Computed values

- Hf2CN (R-3m, #166), O substituting for N, site fraction 1/7: LAK density of states within about 0.4 eV of the Fermi level 0.211 states/eV per atom
- Zr3Cu3AuPb2 (P-62m, #189): DFT (PBEsol) density of states within about 0.4 eV of the Fermi level 0.419 states/eV per atom
- Cr3Ga (Pm-3n, #223), Ge substituting for Ga, site fraction 1/8: DFT (PBE) density of states within about 0.4 eV of the Fermi level 0.662 states/eV per atom
- Ga2CO (P3m1, #156), neutral C monovacancy, 36-atom simulation cell: MS2 density of states within about 0.4 eV of the Fermi level 0.033 states/eV per atom
- BaMnGe (P4/nmm, #129): DFT-LDA density of states within about 0.4 eV of the Fermi level 0.907 states/eV per atom, spin polarisation near the Fermi level -25.62 %, largest spin moment on one atom 2.101 μB; vs expt.: ordered moment 3.7 μB (for Mn, by neutron diffraction)
- CoNi2Fe3 (P3m1), Pt substituting for Ni (next to 2 Co, 9 Fe and 3 Ni), 8.33% Pt: DFT (PBEsol) density of states within about 0.4 eV of the Fermi level 0.959 states/eV per atom, spin polarisation near the Fermi level -47.43 %, net spin moment of the cell 64.42 μB, largest spin moment on one atom 2.653 μB
- Au2Cu (P-3m1, #164), In substituting for Au, site fraction 1/18: AM05 density of states within about 0.4 eV of the Fermi level 0.292 states/eV per atom
- TiWN (P3m1, #156): DFT (PBEsol) density of states within about 0.4 eV of the Fermi level 0.430 states/eV per atom
- NiAs-type ZrTe (P63/mmc), (11-20) surface, 7.4 Å film: DFT-LDA density of states within about 0.4 eV of the Fermi level 0.669 states/eV per atom
- C15 ZrV2 (Fd-3m), Ta substituting for Zr, 1 in 8: LAK density of states within about 0.4 eV of the Fermi level 1.890 states/eV per atom
- Ti2IrPtSi4 (Pm, #6): DFT (PBEsol) density of states within about 0.4 eV of the Fermi level 0.469 states/eV per atom
- ordered TiSi0.75Ge0.25 (Fmmm, #69), Ta substituting for Ti (site 2 of 2), site fraction 1/16: DFT (PBE) density of states within about 0.4 eV of the Fermi level 0.621 states/eV per atom